{"formula": "Cs2SnGeBr6", "sg": "P4/mmm, no. 123", "case": "+1.5% shear strain between [100] and [001]", "measured": "unstrained Cs2SnGeBr6 (alloy, Pm-3m): band gap 1.9 eV (diffuse reflectance)", "xc": "GGA-PBEsol", "calculated band gap [eV]": 0.00}
{"formula": "cubic cesium lead bromide", "case": "+2% biaxial strain in the (111) plane, other dimensions held", "xc": "HSE", "calculated band gap [eV]": 2.43}
{"formula": "B12PbSn", "sg": "P4/mmm", "case": "at 12 GPa", "xc": "HSE06@PBE", "calculated band gap [eV]": 1.46}
{"formula": "In3Ga2PAs4", "sg": "Imm2, no. 44", "case": "+2.25% shear strain between [001] and [010]", "xc": "SCAN", "calculated band gap [eV]": 0.00}